DFT results

tetragonal scandium hafnium nitride ScHf₄N₄ in No. 87
functional: GGA-PBEsol
cell volume per atom: 12.7 Å3/atom

monoclinic Sn₅S₂SeTe₂ in No. 12
functional: GGA-PBEsol
cell volume per atom: 27.0 Å3/atom

VW in Cmmm
functional: HSE
cell volume per atom: 14.5 Å3/atom

LaLuO3 in Pnma
functional: r²SCAN
cell volume per atom: 14.6 Å3/atom

tetragonal ZrWGeSi₃ in No. 99
functional: HSE
cell volume per atom: 15.2 Å3/atom

Ca2AuSb in Fm-3m
functional: PBEsol+D3
cell volume per atom: 24.9 Å3/atom

cubic TiC
functional: r²SCAN
cell volume per atom: 10.1 Å3/atom
experiment: volume = 10.13 Å³/atom (diffraction)

orthorhombic PdNi₂AuSn₂ intermetallic in No. 65
functional: MACE-MPA-0 (machine-learned potential)
cell volume per atom: 18.3 Å3/atom

rhombohedral Hf₂Ti₃Pt intermetallic in No. 166
functional: HSEsol
cell volume per atom: 17.9 Å3/atom

triclinic In₅GaP₄As₂ in No. 1
functional: GGA-PBEsol
cell volume per atom: 25.3 Å3/atom

tetragonal gallium aluminum phosphide Ga₃AlP₄ in No. 115
functional: PET-OMat-S (machine-learned potential)
cell volume per atom: 20.9 Å3/atom

orthorhombic tantalum tungsten silicide Ta₂WSi₆ in No. 21
functional: optB88-vdW
cell volume per atom: 14.5 Å3/atom

orthorhombic strontium magnesium selenide SrMg₂Se₃ in No. 71
functional: optB86b-vdW
cell volume per atom: 24.0 Å3/atom

trigonal Cd₂HgSSe₂ in No. 156
functional: N12
cell volume per atom: 27.5 Å3/atom

monoclinic Cd₆Se₃STe₂ in No. 5
functional: SevenNet-l3i5+D3(BJ) (machine-learned potential)
cell volume per atom: 29.9 Å3/atom

monoclinic BiSbGeO₅ in No. 8, uniaxial [001] strain of +0.8%
functional: r2SCAN0
cell volume per atom: 14.4 Å3/atom

spinel MgTi₂O₄, uniaxial [001] strain of -1%
functional: HSE
cell volume per atom: 10.7 Å3/atom

GeSi3 in R-3, +0.5% biaxial strain in the (0001) plane
functional: r²SCAN
cell volume per atom: 19.1 Å3/atom

α-V₂O₅ in No. 59, +1.5% (100) biaxial strain
functional: r2SCAN+rVV10
cell volume per atom: 12.6 Å3/atom
experiment: unstrained V2O5 (Pmmn): volume = 12.65 Å³/atom (diffraction)

orthorhombic barium zinc oxide BaZnO₂ in No. 63
functional: HSE
cell volume per atom: 15.6 Å3/atom
experiment: BaZnO2 (P3121): volume = 17.00 Å³/atom (diffraction)

PdAu2 in C2/m
functional: HSE
cell volume per atom: 16.6 Å3/atom

Bi8Te9S3 in Pm
functional: rVV10
cell volume per atom: 34.6 Å3/atom

orthorhombic mercury zinc selenide Hg₃ZnSe₄ in No. 38, 2 GPa
functional: HISS
cell volume per atom: 26.3 Å3/atom

chalcopyrite CuInTe₂
functional: HISS
cell volume per atom: 30.2 Å3/atom
experiment: volume = 29.33 Å³/atom (diffraction)